With PET-MAD-S 1.6 (machine-learned potential), we obtain for TaNb3N4 (Pmm2) (-1.5% biaxial strain in the (001) plane, other dimensions held) a strain energy of 9.315 meV/atom and an average in-plane stress (tensile positive) of -9.809 GPa.
With GGA-PBEsol, we obtain for Ba2Ni2OS2F2 (I4/mmm) a density of states within about 0.2 eV of the Fermi energy of 0.555 states/eV per atom, a spin polarization near the Fermi level of 20.96 % and a maximum site-projected spin moment of 0.162 μB.
Calculations on ScAl3C3 (P63/mmc) with r²SCAN yield an average volume per atom of 11.6 Å3/atom. In the lab, ScAl3C3 (P63/mmc) shows a volume of 11.68 Å³/atom (diffraction).
With r²SCAN, we obtain for ZrTi3O8 (C222) (+2.4% biaxial strain in the (010) plane, other dimensions held) (remark: doubtful) a m_h* (harmonic average over directions) of 2.450 m_e.
Calculations on cubic SbK3 with GW (G₀W₀@PBE) yield a computed min. direct gap of 1.406 eV. When it is measured, the band gap is 1.4 eV (cubic, p-type photocathode).
With GGA-PBE, we obtain for ZrTiN (Cmmm) (+1% uniaxial strain along [010]) a density of states within about 0.2 eV of the Fermi energy of 0.558 states/eV per atom, a strain energy of 1.442 meV/atom and a longitudinal stress in uniaxial tension (+) or compression (−) of 3.059 GPa.
With r²SCAN, we obtain for CuZnS2 (P3m1) an average volume per atom of 18.4 Å3/atom.
Calculations on Sr2HfRuO6 (C2/m) with TPSS yield a magnetic moment per atom of 0.20 μ_B/atom.
With LDA, we obtain for MoSeTe (P-3m1) a CBM effective mass of 0.58 m_e.
With LDA, we obtain for Al2PbSnO6 (P4/mmm) (remark: doubtful: it includes the strain energy of another functional's geometry) an E_form of -0.84 eV per atom.
With r²SCAN, we obtain for AgCoRhF6 (P42nm) a maximum site-projected spin moment of 2.710 μB.
With MACE-MPA-0+D3(BJ) (machine-learned potential), we obtain for Mg2SiGeO6 (R3) an average volume per atom of 9.3 Å3/atom.